DFT results

At the r²SCAN level, In3AlN3As (space group P3m1, no. 156) (remark: doubtful: it includes the strain energy of another functional's geometry) shows a ΔEf of -0.25 eV per atom.

According to GGA-PBE, NbMoRuCo (space group Pmmm, no. 47) (+1.2% biaxial strain in the (001) plane) has a density of states within about 0.2 eV of the Fermi energy of 1.147 states/eV per atom, an average band velocity magnitude at EF of 4.194 10⁵ m/s and a mean in-plane normal stress in the tension-positive convention of 2.338 GPa.

At the PBE+D3(BJ) level, ordered Cd0.5Hg0.5Se0.5Te0.5 (space group Pmm2, no. 25) shows a ΔEf of -0.28 eV per atom.

According to GFN1-xTB (tight binding), fcc copper has a volume of 14.0 A^3/atom. Experiment gives it a volume of 11.83 Å³/atom (diffraction).

At the SCAN level, Mo3NbSe8 (space group Pmm2, no. 25) (remark: doubtful) shows a density of states within about 0.4 eV of the Fermi energy of 0.263 states/eV per atom.

According to r2SCAN+rVV10, BP (space group P63/mmc) has a bulk modulus B of 73 GPa. When BP (F-43m) is measured, the bulk modulus is 172 GPa.

According to GGA-PBE, W2MoGeSi5 (space group Cm, no. 8) (+3% uniaxial strain along [001]) has a volume of 14.2 A^3/atom.

According to rSCAN, BaSnO3 (barium tin oxide) (space group Imma, no. 74) (+1.6% uniaxial strain along [001]) has a theoretical minimum vertical band gap of 1.561 eV. When unstrained BaSnO3 (cubic perovskite, Pm-3m) is measured, the smallest direct gap is 3.57 eV (single crystal, 300 K, STEM-EELS).

According to GGA-PBE, ordered ZnS0.25Se0.375Te0.375 (space group Pm, no. 6) (-4.5% biaxial strain in the (001) plane, other dimensions held) has a CBM effective mass of 0.12 m₀.

At the PET-OMat-S (machine-learned potential) level, In2ScAl2N5 (space group R3m) shows a bulk modulus B of 144 GPa.

According to optB88-vdW, MoSeTe (space group P63mc, no. 186) has a ΔEf of -0.40 eV per atom.

At the PBE+D3(BJ) level, Mg10GeBi (space group C2) (at 3 GPa) shows a theoretical band gap of 0.00 eV.

According to LDA, WTiV2O8 (space group Cmmm, no. 65) has a ΔEf of -2.82 eV per atom.

At the r²SCAN level, PbFCl-type neodymium oxychloride shows a highest spin magnetic moment among all atomic sites of 2.666 μB.

At the LDA level, RuNi (space group P4/mmm, no. 123) (+3% uniaxial strain along [100], other dimensions held) (remark: without LO-TO splitting) shows a highest-frequency Γ mode without LO–TO splitting of 228 1/cm.

According to MACE-MPA-0 (machine-learned potential), a sheet of InS (-0.75% uniaxial strain in its plane, at right angles to a shortest lattice vector) has an E(ε) − E(0) of 0.352 meV atom⁻¹ and a uniaxial stress as force per unit width (positive for tension) of -0.443 N/m.

At the PBE0 level, KLaZr2O6 (space group P4/mmm) (on the lattice of KLaTi2O6) shows a theoretical band gap of 5.53 eV.

At the PBE+SOC level, face-centered cubic palladium (at 4.5 GPa) shows a density of states within about 0.2 eV of the Fermi energy of 2.069 states/eV per atom and an average band velocity magnitude at EF of 2.891 10⁵ m/s.

According to PET-OMat-S (machine-learned potential), SiNiGe (space group P63/mmc, no. 194) (remark: without LO-TO splitting) has a highest-frequency Γ mode without LO–TO splitting of 285 1/cm.

At the rigid-ion Morse (force field) level, ordered Zr0.25Ti0.75O2 (space group C222, no. 21) (-3% uniaxial strain along [001]) shows a volume of 12.1 A^3/atom.

According to GGA-PBE, cubic lead titanium oxide (started as Pm-3m) has an energy relative to the I4/m phase of 39.20 meV atom⁻¹.

According to GGA-PBEsol, AlGaAs2 (space group P-4m2) (remark: without LO-TO splitting) has a highest-frequency Γ mode without LO–TO splitting of 385 1/cm.

According to PET-MAD-S 1.6+D3(BJ) (machine-learned potential), HgZn3Se2Te2 (space group Pmm2) (+1% uniaxial strain along [100]) has a volume of 26.8 A^3/atom.

At the HSE level, PtPdTe4 (space group P21/c, no. 14) (-2.4% uniaxial strain along [001]) shows a theoretical band gap of 0.00 eV.

According to GGA-PBE, PdNiSi (space group P-62m, no. 189) (+1% biaxial strain in the (11-20) plane) has a theoretical band gap of 0.00 eV.

At the GGA-PBEsol level, elpasolite cesium silver antimony chloride (+1.5% biaxial strain in the (001) plane) shows a volume of 30.0 A^3/atom. In experiments on unstrained Cs2AgSbCl6 (Fm-3m), the volume is 30.32 Å³/atom (213 K, diffraction).

According to r²SCAN, In3GaS4 (space group Cmmm) has a volume of 21.9 A^3/atom.

At the r²SCAN level, Rb2AgInF6 (space group Fm-3m, no. 225) (remark: doubtful) shows a reciprocal of the direction-averaged inverse hole effective mass of 2.145 m₀.

At the r2SCAN+rVV10 level, Be3CoO4 (space group I-42m, no. 121) shows a θD^el of 868.5 K.

According to MACE-MPA-0 (machine-learned potential), EuCO3 (europium(II) carbonate) (space group R3m, no. 160) (on the lattice of BaCO3) (remark: without LO-TO splitting) has a highest-frequency Γ mode without LO–TO splitting of 1369 1/cm.

At the revPBE+D3(BJ) level, demicheleite-(Br) (BiSBr) (space group Pnma) shows a CBM effective mass of 0.39 m₀.

According to rev-vdW-DF2, Ge4SSe3 (space group Pm) has a min. S–1NN distance of 2.433 Å and a maximum first-shell bond length around sulfur of 2.506 Å.